When a (100) slab of AlIn2Cu3O6 [C2/m, #12] (slab thickness = 21.4 Å) is calculated with DFT-LDA (remark: doubtful: it includes the strain energy of another functional's geometry), the surface energy is 2.11 J/m2.
We ran GGA-PBEsol on ordered NaBr0.5Cl0.5 [P4/mmm, #123] and found that its static dielectric constant is 6.9.
When MoTaSe4 [P-3m1, #164] is calculated with rev-vdW-DF2, the formation energy is -0.73 eV/atom.
We ran GGA-PBE on the (110) surface of potarite (PdHg) [P4/mmm] (8.5 Å film) and found that its work function is 4.42 eV.
When the (010) surface of In3GaAs2Sb2 [Cm] (6.6 Å film) is calculated with HSE, the ionization energy is 5.14 eV.
When the (001) surface of alpha-cristobalite GeO2 [P41212] (9.1 Å film) is calculated with GGA-PBE, the ionization energy is 8.09 eV.
When ZnTe [P63mc] is calculated with bond-order (force field), the volume is 27.4 Å³/atom. Experiment gives ZnTe (F-43m) a volume of 28.22 Å³/atom (diffraction).
When K3Ag [Pm-3m] is calculated with RPBE, the volume is 53.4 Å³/atom.